Simulation summary

Li₇O₆Sb (space group R3, No. 146), +1.2% [11̄00]/[112̄0] shear strain
functional: RPBE
E_strained − E_unstrained: 0.214 meV atom⁻¹
shear stress σs: 0.547 GPa

CaPd (space group Pm3̄m, No. 221), in the CaHg lattice
functional: RPBE
DOS within ~0.2 eV of EF: 0.436 states/eV per atom

Na3PS4 (space group P-421c), at 6 GPa
functional: DFT-LDA
computed min. direct gap: 1.746 eV
experiment: Na3PS4 (P-421c) at ambient pressure: band gap = 4.05 eV (powder, UV-vis diffuse reflectance)

ordered WS₁.₅Se₀.₅, two-dimensional structure, uniaxial Δa/a0 = +2%, with a the shortest lattice vector
functional: HSE06 hybrid DFT
computed min. direct gap: 2.178 eV

WTaC2 (space group R-3m)
functional: DFT-LDA
volumetric mass density: 15.41 g/cc
⟨dNN⟩: 2.183 angstrom
lattice parameter a: 3.097 angstrom
length of lattice vector c: 15.14 angstrom
mean Ta-site bond distance (CN = 6): 2.199 angstrom

ClCu₂Li₂N (space group Immm, No. 71)
functional: PBE0
computed min. direct gap: 3.445 eV

cubic LaAlO3 (space group Pm-3m), +0.5% biaxial strain in the (001) plane
functional: DFT (PBEsol)
remark: doubtful
reciprocal of the direction-averaged inverse hole effective mass: 0.879 mₑ

Al₂HfO₆Sr (space group P4/mmm, No. 123), at p = 1.5 GPa
functional: DFT (PBE)
ΔV/V: -0.757 %

Fe₆O₇Rb₂ (space group Pnnm, No. 58)
functional: PBE+U
atomic volume: 14.6 Å^3/atom

Ba₃P₂SZn (space group P4/mmm, No. 123), at p = 0.5 GPa
functional: PBE0
computed min. direct gap: 2.155 eV

ordered Mg₂Si₀.₅Ge₀.₅ (space group R3̄m, No. 166), biaxially strained by +0.8% in the (0001) plane
functional: DFT (PBE)
atomic volume: 22.0 Å^3/atom

Ti3HfCP3 (space group R3m), -4.5% uniaxial strain along [0001], other dimensions held
functional: DFT (PBE)
computed VBM–CBM gap: 0.00 eV

GaNbO₆Pb₂ (space group P4/mmm, No. 123)
functional: DFT (PBE)
remark: doubtful
CBM effective mass: 0.44 mₑ

ordered CdSe₀.₈Te₀.₂ (space group Imm2, No. 44)
functional: optB88-vdW
computed VBM–CBM gap: 0.19 eV
experiment: CdSe0.8Te0.2 (alloy, P63mc): band gap = 1.56 eV (film, optical absorption)

O₆RuSr₂Zr (space group P4/mmm, No. 123), -1% uniaxial strain parallel to [001]
functional: SevenNet-l3i5 (machine-learned potential)
E_strained − E_unstrained: 1.103 meV atom⁻¹
uniaxial stress (tension positive): -2.599 GPa

Hg₄SSe₂Te (space group Cm, No. 8)
functional: r2SCAN meta-GGA
atomic volume: 30.1 Å^3/atom